ScHf2Zn9 (R-3m) was studied in r²SCAN, where its resistivity–mean free path product along the worst axis equals 15.8 ×10⁻¹⁶ Ω m² and its degree of spin polarization of the current equals -3 %. Mg2Rh5Si2As (P4/mbm) was studied in r²SCAN, where its average partial charge on magnesium by Bader partitioning equals 1.65 e, its average partial charge on rhodium by Bader partitioning equals -0.95 e, its average partial charge on silicon by Bader partitioning equals 0.81 e and its average partial charge on arsenic by Bader partitioning equals -0.16 e. Within r2SCAN + SOC, C10H13N2O7Re (P-1) is found to have an electronic band gap at the r2SCAN+SOC level of 3.84 eV. SrBi2Cu2O4Se2 (I4/mmm) was studied in r2SCAN+rVV10, where its Sr 4d projected DOS at the Fermi level (states/eV per Sr atom) equals 0.053, its Bi 6s projected DOS at the Fermi level (states/eV per Bi atom) equals 0.11, its Bi 6p projected DOS at the Fermi level (states/eV per Bi atom) equals 0.053, its Cu 3d projected DOS at the Fermi level (states/eV per Cu atom) equals 0.57, its O 2p projected DOS at the Fermi level (states/eV per O atom) equals 0.58 and its Se 4p projected DOS at the Fermi level (states/eV per Se atom) equals 1.02. Within r²SCAN, Ni2SbTe (P-6m2) is found to have a Te 5s electron count per atom (filled states) of 1.8, an occupied Te 5s band center relative to the Fermi level of -12.47 eV, a Te 5p electron count per atom (filled states) of 4.3 and an occupied Te 5p band center relative to the Fermi level of -4.57 eV. Mn2CoAu (P4/mmm) was studied in r²SCAN, where its enthalpy of formation equals -0.26 eV atom⁻¹. Ta2Ni9Zn (P4/mmm) was studied in r²SCAN, where its stiffness matrix element C11 equals 331 GPa, its stiffness matrix element C12 equals 173 GPa, its stiffness matrix element C13 equals 176 GPa, its stiffness matrix element C33 equals 310 GPa, its stiffness matrix element C44 equals 139 GPa and its stiffness matrix element C66 equals 135 GPa. Within r²SCAN, Y2Ru3Si5 (Ibam) is found to have a Ru–Si nearest-neighbor distance of 2.37 angstrom and an Y–Si nearest-neighbor distance of 2.96 angstrom. Within r2SCAN+rVV10, YbCd(OH)2Br2 (P3m1) is found to have an imaginary part of the interband dielectric function at 3 eV of 0.91 and an imaginary part of the interband dielectric function at 5 eV of 1.0. PbTe (P63/mmc) was studied in r2SCAN+rVV10, where its B/G equals 1.97, its compressional wave velocity equals 3.02 km s⁻¹, its v_t equals 1.66 km s⁻¹, its mean sound velocity v_m equals 1.85 km s⁻¹, its Debye temperature θ_D equals 169 K and its lower limit of lattice thermal conductivity equals 0.33 W/(m·K). In experiments on PbTe (Fm-3m), the longitudinal speed of sound is 2910 m/s, or 2.91 km/s (300 K, ultrasonic pulse-echo) and the mean speed of sound is 1.814 km/s (polycrystal, 295 K, ultrasonic pulse-echo). In experiments on PbTe (rock salt, Fm-3m), the Debye temperature is 176.7 K (0 K, from elastic constants, ultrasonic wave velocity). In experiments on PbTe (rock-salt, Fm-3m), the transverse speed of sound is 1610 m/s (ultrasonic). Within HSE, KNd(SO4)2 (P-1) (remark: 4f levels left out) is found to have a calculated minimum direct band gap of 7.55 eV. Within r²SCAN, SrRh2GaSi (P4/nmm) is found to have a mean atomic volume of 18.0 A^3/atom. Ca2TiReO6 (P21/m) was studied in r2SCAN+U, where its magnitude of m_s(Re) with SOC equals 1.15 μ_B. Zr4SnC3 (P63/mmc) was studied in HSE, where its calculated band gap equals 0.00 eV. Within r2SCAN+rVV10, C14H10CdN6O6 (C2/c) is found to have a CBM effective mass of 16.00 mₑ. Within r²SCAN, Sr5GaGe2 (I4/mcm) is found to have a D(E_F) of 0.35 per eV per atom.